Calculated properties

Formula	Symmetry	measured	Functional	Remark	Result
LuOI	Cmcm	-	r²SCAN+D4	-	frequency of the lowest-lying optic mode at the zone centre 13 1/cm; highest zone-centre phonon wavenumber with the longitudinal-optical (LO) correction 539 1/cm
HoCuSnCl6	R-3	-	DFT-HSE06	4f levels left out	calculated Eg 4.3 eV
BiBrF2	Aem2	-	r²SCAN+rVV10	-	density 6.49 g/cm³; decomposition energy (negative if stable) 261 meV atom⁻¹; cohesion energy 3.24 eV/atom
K4In14Bi9	R3m	-	r²SCAN+rVV10	-	magnetic moment per atom 0.0 μ_B/atom
BeSiAsP	Pmm2	-	LAK	-	density 3.28 g/cm³
CsRbPb2Br6	Pm	-	r²SCAN+rVV10	-	mean atomic volume 39 Å^3/atom
InSbSe	P-3m1	-	r²SCAN+rVV10	-	heat of formation -0.4 eV/atom
RhTe2	Pnnm	-	PBEsol, Reuss's bound at 300 K	-	PBEsol-calculated K_Reuss at 300 K 105 GPa
SrTaN2	P2_1/m	-	DFT-r2SCAN	-	decomposition energy (negative if stable) 120 meV atom⁻¹; total density of states (TDOS) at EF 0.27 per eV per atom
AcRhBi	F-43m	-	r²SCAN+rVV10	-	magnetic moment per atom 0.3 μ_B/atom
Ag4TeS7	R3	-	r²SCAN, from the optical spectrum	-	Drude plasma energy ħω_p 4.04 eV
Mn3Cl8	P2	-	r²SCAN+rVV10	-	effective mass of electrons 4.44 m0
TaC2O4	Fmmm	-	r²SCAN+rVV10	without LO-TO splitting	highest phonon wavenumber at q = 0 (without LO–TO splitting) 1847 1/cm
NaMo6Se6S2	R-3	-	DFT-r2SCAN	the magnetic order is undecided	magnetic moment per atom 0.1 μ_B/atom
SbOI	Pnma	-	DFT-HSE06	-	calculated Eg 2.8 eV
Na2Sr2Ti4VSi2O16(PO4)	C2	-	DFT-r2SCAN	-	high-frequency dielectric constant ε∞ 4.15; frequency of the lowest-lying optic mode at the zone centre 60 1/cm; highest zone-centre phonon wavenumber with the longitudinal-optical (LO) correction 1078 1/cm; mean infrared-active phonon frequency 120 1/cm
NaPd	R-3m	-	DFT-r2SCAN	-	heat of formation -0.1 eV/atom
InBO2	P21	-	r²SCAN+rVV10	-	magnetic moment per atom 0.0 μ_B/atom
Sr3Ge2O4Te3	R3m	-	DFT-HSE06	-	calculated Eg^dir 2.31 eV
Hg2Zn3(CN)4Cl2	Cm	-	DFT-HSE06	-	calculated Eg 4.0 eV
NaYBr4	P2/c	-	DFT-r2SCAN	-	maximum zone-center phonon frequency without the nonanalytic correction 212 1/cm; frequency of the most intense Raman mode in the 120–400 cm⁻¹ range 153 1/cm; Raman scattering efficiency of the strongest peak in the 120–400 cm⁻¹ range 59.6 10⁻⁹ per cm and steradian; combined scattering efficiency of all Raman peaks from 120 to 400 cm⁻¹ (longitudinal optical phonons omitted) 121.8 10⁻⁹ per cm and steradian; Raman area ratio A_peak/A_total (strongest peak within 120–400 cm⁻¹ over full spectrum) 19 %
NaYPt2As2	P6_3/mmc	-	DFT-PBEsol	-	smallest principal value of the phonon-limited resistivity tensor at 300 K 39.43 μΩ cm; resistivity anisotropy ρ_max/ρ_min 5.66; phonon-limited electrical resistivity at 77 K from the Ziman formula 11.78 μΩ cm; phonon-limited temperature coefficient of resistivity α (300 K) 0.34 % per K; Drude scattering time τ at 300 K 4.4 fs; plasma frequency (PBEsol) 4.53 eV
Ra2TiO4	Cmcm	-	DFT-HSE06	-	calculated Eg^dir 4.05 eV
Li7Pb2	P-3m1	volume = 18.66 Å³/atom (diffraction)	DFT-r2SCAN	-	mean atomic volume 18 Å^3/atom